{"formula": "VPt2", "sg": "Cmcm", "xc": "HSE06 hybrid DFT", "formation energy [eV per atom]": -0.58, "measured": "VPt2 (Immm): formation enthalpy -111.6 kJ/mol (direct synthesis calorimetry at 1473 K)"}
{"formula": "Ba2Sc2O5", "sg": "P4/mmm", "xc": "SCAN+rVV10", "formation energy [eV per atom]": -3.52}